Calculated properties

Compound	Symmetry	Case	expt.	Theory	Remark	Result
Ti5Cu4Al	P4/mmm	-	-	MACE-MPA-0 (machine-learned potential)	-	c44 79.24 GPa; Hill-averaged Poisson ratio 0.358; isotropic aggregate VP 5.363 km/s; transverse elastic wave velocity in the polycrystal 2.521 km/s; Debye characteristic temperature from elastic data 344.1 K
TiMoFe2As4	Pm	-	-	PET-OMat-S (machine-learned potential)	-	bulk modulus B0 119 GPa
Cu2CdSiSeS3	P1	-	-	SevenNet-l3i5 (machine-learned potential)	-	heat of formation -0.5 eV per atom
La4Ti3O12	R-3	-3% biaxial strain in the (11-20) plane	unstrained La4Ti3O12 (R-3): band gap = 3.9 eV (powder, diffuse reflectance)	hybrid DFT (HSE06)	-	calculated Eg^dir 4.262 eV
MgAg4As2	R-3m	-	-	vdW-DF-cx	doubtful: it includes the strain energy of another functional's geometry	heat of formation -0.1 eV per atom
Sn2Pt3S5Se5	P3m1	-	-	HSE06+D3(BJ)	doubtful: it includes the strain energy of another functional's geometry	heat of formation -0.5 eV per atom
Sr4Ga3Si	Pmm2	-	-	DFT-PBEsol	-	heat of formation -0.4 eV per atom
InAlPAs	P3m1	-	-	DFT (r2SCAN)	-	hole effective mass mh* harmonically averaged over directions 0.237 m_e; shear modulus (VRH average) 37.85 GPa; modulus of elasticity (Hill average) 96.50 GPa; c11 124.6 GPa; c12 48.63 GPa